Calculated properties

With SevenNet-0 (machine-learned potential), we obtain for orthorhombic LiGaSSe [I2_12_12_1] an incompressibility of 35 GPa.
With DFT-r2SCAN, we obtain for tetragonal ZrHfC2 [P4/mmm] an incompressibility of 238 GPa.
Calculations on monoclinic CoNi3SiGe3 [Pm] with MACE-MPA-0 (machine-learned potential) yield an incompressibility of 147 GPa.
With MACE-MPA-0 (machine-learned potential), we obtain for monoclinic YLuSi2O7 [C2/c] an incompressibility of 144 GPa.
With DFT-PBEsol, we obtain for cubic zirconium monosilicide [Fm-3m] an incompressibility of 123 GPa.
With DFT-r2SCAN, we obtain for B2 AuZn an incompressibility of 136 GPa. In experiments on AuZn (Pm-3m), the bulk modulus is 131.5 GPa (single crystal, from measured elastic constants).
With PET-OMAD-S (machine-learned potential), we obtain for trigonal NbMoN2 [P-3m1] an incompressibility of 330 GPa.
Calculations on NaBiO3 [R3c] with DFT-r2SCAN yield an incompressibility of 108 GPa.